We ran LDA on the (010) face of ordered Al0.5Ga0.5As [Cm] (9.9 Å thick film) and found that its IP is 5.48 eV.
We ran PBE on the (100) face of ordered Mg0.2Cd0.6Hg0.2Te [Imm2] (7.0 Å thick film) and found that its nearest-neighbor distance averaged over all atoms is 2.809 Å, its z_max − z_min of the slab's atomic positions is 5.103 Å and its smallest interatomic separation is 2.757 Å.
We ran PBE on the (10-10) face of lonsdaleite elemental silicon (16.7 Å slab, dangling bonds saturated with H) and found that its IP is 4.49 eV.
When the (001) face of CoNiSi4 [C2/m] (6.4 Å thick film) is calculated with PET-OMat-S (machine-learned potential), the E_surf is 1.60 J/m2.
We ran LDA on a neutral selenium-on-tungsten antisite (Se_W) in ordered W0.5Mo0.5Se0.5Te1.5 [P3m1] (24-atom cell, chemical potentials of the pure elements) (remark: doubtful: it includes the strain energy of another functional's geometry) and found that its defect formation enthalpy ΔH_f is 2.14 eV.
In the lab, bulk BiSbSe2Te (alloy, R-3m) shows a band gap of 0.16 eV (300 K, onset of infrared transmittance). When a 2D slab of BiSbSe2Te [R3m] (1-layer-thick film) is calculated with PBE0@PBE, the computed E_g (direct) is 2.374 eV.
We ran PBE on aluminum replacing cobalt (Al_Co) (site 3 of 3) in Co7Fe9 [Pm-3m] (substituted fraction x = 1/14) and found that its substitution energy E_sub is -0.28 eV.
We ran PBEsol on Ga5InN6 [P31m] and found that its excess enthalpy over a mechanical mixture of P63mc InN and P63mc GaN is 15.72 meV/atom.
When a neutral Sr vacancy in SrGe2 [P-3m1] (27-atom cell) is calculated with PBE, the mean outward relaxation of the nearest neighbours around the defect is -0.020 Å and the displacement d_max of the most displaced host atom is 0.061 Å.
We ran r2SCAN on a neutral Zn vacancy in Mg4ZnO5 [R-3m] (40-atom cell, from the pure elements) and found that its defect formation enthalpy ΔH_f is 5.99 eV.
When ordered Mg0.5Cd0.5ZrNi2In [Amm2] is calculated with LDA, the N(E) within ~0.4 eV of E_F is 0.598 states/eV per atom.
We ran PBEsol on the (110) face of B2 nickel monoaluminide [Pm-3m] (12.1 Å thick film) and found that its N(E) within ~0.2 eV of E_F is 0.474 states/eV per atom.
When the (11-20) surface of GaAlNP [P3m1] (8.9 Å film) is calculated with rSCAN, the EA is 4.57 eV.
We ran PBEsol on phosphorus replacing carbon (P_C) in C2Mo3N2Ti [P-3m1] (doped with 25% phosphorus) and found that its N(E) within ~0.4 eV of E_F is 0.371 states/eV per atom.
When Ni2AuAg [C2/m] is calculated with LDA, the computed bandgap is 0.00 eV.
We ran PBE on the (11-20) face of Ge2Si [P3m1] (7.9 Å slab, dangling bonds saturated with H) and found that its EA is 3.30 eV.
In the lab, Ga (Cmce) shows a work function of 4.1 eV. We ran PBE+D3(BJ) on the (010) face of α-elemental gallium (15.5 Å thick film) and found that its work function φ is 4.49 eV.
We ran B3LYP on the (100) face of ordered Hf0.5Ti0.5O2 [C2/m] (6.1 Å thick film) and found that its IP is 6.71 eV.
We ran r2SCAN on the (110) face of Cs2PdPt2Se4 [Fmmm] (11.4 Å thick film) and found that its work function φ is 4.05 eV.
We ran MACE-MPA-0+D3(BJ) (machine-learned potential) on chlorine replacing sulfur (Cl_S) (site 2 of 4) in ordered In0.25Ga0.75S [P3m1] (substituted fraction x = 1/16) and found that its substitution energy E_sub is -0.43 eV.
When the (0001) face of beta-trigermanium tetranitride [P6_3/m] (6.2 Å thick film) is calculated with PET-OMat-S (machine-learned potential), the E_surf is 1.88 J/m2.
We ran LDA on C2TaTi [P4/mmm] (remark: doubtful: it includes the strain energy of another functional's geometry) and found that its E_form is -0.85 eV/atom.
When N2OSiTi [Cm] is calculated with PBE, the ω_max(Γ) of the simulation cell is 999.5 cm-1 and the hole eff. mass (directional harmonic avg.) is 1.390 m0.
We ran PBE on the (100) face of CoFe [Cmmm] (8.5 Å thick film) and found that its total magnetic moment per atom is 2.25 μB per atom.